* Heusler FeCo₂In, pressure: 9 GPa: DFT (r2SCAN) (remark: doubtful) electronic density of states near the Fermi level (within about 0.2 eV) 0.418 states/eV per atom, spin polarisation in the vicinity of the Fermi level -20.46 %
* CoGa₃ in P4₂/mnm, -1.5% strain along the [001] axis, no transverse cell relaxation: DFT (LDA) calculated band-gap energy 0.0 eV; vs measured: unstrained CoGa3 (tetragonal, P42/mnm): band gap = 0 eV (a metal, no gap)
* SiC in P63/mmc, +2% uniaxial strain along [11-20], other dimensions held: non-SCC DFTB (tight binding) (remark: without LO-TO splitting) highest Γ-point phonon frequency 1070 cm⁻¹; vs measured: unstrained SiC (3-layer polytype, F-43m): highest zone-centre phonon = 795 cm⁻¹ (Raman)
* ordered ZnSe₀.₅Te₀.₅ in R3m, uniaxial strain ε = +1% along [0001]: CHGNet 0.3.0 (machine-learned potential) (remark: without LO-TO splitting) highest Γ-point phonon frequency 168 cm⁻¹
* ordered Al₀.₇₅Ga₀.₂₅As in P4̄3m, ε_biax = -1.5% in the (111) plane: DFT (PBEsol) (remark: doubtful) static dielectric constant ε0 12
* W₆ZnSiSe₆ in P6̄: GFN1-xTB (tight binding) mean atomic volume 20 Å³/atom
* Cs₂LiInCl₆ in Fm3̄m: PET-OMAD-S+D3(BJ) (machine-learned potential) (remark: without LO-TO splitting) highest Γ-point phonon frequency 293 cm⁻¹; vs measured: Cs2LiInCl6 (R-3m): highest zone-centre phonon = 321 cm⁻¹ (powder, Raman)
* HfZrTiSiO₈ in P2, ε_biax = -2% in the (100) plane: DFT (r2SCAN) mean atomic volume 12 Å³/atom
* FeNi₂ in Cmmm: SevenNet-0 (machine-learned potential) mean atomic volume 11 Å³/atom
* W₂CrAlN₂ in P4mm, ε_biax = -1% in the (001) plane: DFT (PBEsol) mean atomic volume 11 Å³/atom
* K₂Te₃ in Pnma, +2.4% [010]/[001] shear strain: BLYP me* 0.24 m_e
* Li₄NH in I4₁/a: PET-MAD-S 1.6 (machine-learned potential) mean atomic volume 10 Å³/atom; vs measured: volume = 9.79 Å³/atom (293 K, diffraction)
* ordered HgS₀.₅Se₀.₅ in P6₃mc: Stillinger-Weber (force field) mean atomic volume 27 Å³/atom
* Li₅NiOF₅ in P4/mmm: PBE+U enthalpy of formation -2.8 eV per atom
* ordered Hf₀.₈Zr₀.₂N in Immm, ε_biax = +1.5% in the (001) plane: PET-OMAD-S (machine-learned potential) mean atomic volume 12 Å³/atom
* PbGe in P6₃mc, ε_biax = -0.75% in the (112̄0) plane: LAK mean atomic volume 34 Å³/atom